Computed values

| crystal | space group | expt. | functional | result |
|---|---|---|---|---|
| Zn2In2S5 | R3m | a = 3.85, c = 46.27 Å (IIIa, 300 K) | revPBE | a-axis length 3.953 Å; lattice constant c 47.262 Å |
| B1 YN | - | a = 4.877 Å (NaCl type, 296 K) | HSE06+D3 | a-axis length 4.833 Å |
| K2Si2O5 | Cc | - | vdW-DF-cx | a-axis length 16.304 Å; lattice parameter b 11.302 Å; lattice constant c 9.938 Å; lattice parameter β 115.75 degrees |
| LiH | Fm-3m | a = 4.1 Å | B3LYP | a-axis length 4.003 Å |
| KNb3O8 | Cmcm | a = 3.799, b = 21.16, c = 8.903 Å (diffraction, on the paper's own axes) | HSE06 | a-axis length 3.784 Å; lattice parameter b 21.485 Å; lattice constant c 8.966 Å |
| LiMgVO4 | Cmcm | a = 5.628, b = 8.612, c = 6.238 Å (293 K, diffraction, on the paper's own axes) | HSEsol | a-axis length 5.578 Å; lattice parameter b 8.504 Å; lattice constant c 6.173 Å |
| CdSb | Pbca | a = 6.471 Å (286 K, on the paper's own axes) | LAK | a-axis length 6.783 Å; lattice parameter b 8.516 Å; lattice constant c 8.880 Å |
| orthorhombic SiS2 | Ibam | a = 5.564 Å (structure determination, on the paper's own axes) | PBEsol | a-axis length 5.998 Å; lattice parameter b 9.434 Å; lattice constant c 5.547 Å |
| CuNb3O8 | P21/c | a = 7.536 Å (powder X-ray diffraction, on the paper's own axes) | r²SCAN | a-axis length 7.524 Å; lattice constant c 15.317 Å |
| Mo2S3 | P21/m | - | r²SCANh | a-axis length 6.124 Å; lattice parameter b 3.188 Å; lattice constant c 8.686 Å; lattice parameter β 102.61 degrees |
| ErAu2 | I4/mmm | a = 3.665, c = 8.932 Å (CaC2 type) | vdW-DF-cx | a-axis length 3.653 Å; lattice constant c 8.898 Å |
| GdScS3 | Pnma | a = 7.036, b = 9.457, c = 6.383 Å (diffraction, on the paper's own axes) | vdW-DF-cx | a-axis length 7.036 Å; lattice parameter b 9.404 Å; lattice constant c 6.314 Å |
| Li2Pd3B | P4332 | a = 6.7 Å (polycrystal, electron diffraction) | HSE06+D3 | a-axis length 6.651 Å |
| PbSiO3 | P2/c | a = 11.195, b = 7.037 Å (single crystal, single-crystal X-ray diffraction, on the paper's own axes) | rVV10 | a-axis length 11.260 Å; lattice parameter b 7.097 Å; lattice constant c 13.091 Å; lattice parameter β 119.32 degrees |
| K2SO4 | Pnma | a = 7.429, b = 5.73, c = 10.01 Å (100 K, diffraction, on the paper's own axes) | vdW-DF3-opt2 | a-axis length 7.418 Å; lattice parameter b 5.711 Å; lattice constant c 9.993 Å |
| half-Heusler MnNiSb | F-43m | a = 5.915 Å (MgAgAs type) | optB88-vdW | a-axis length 5.908 Å |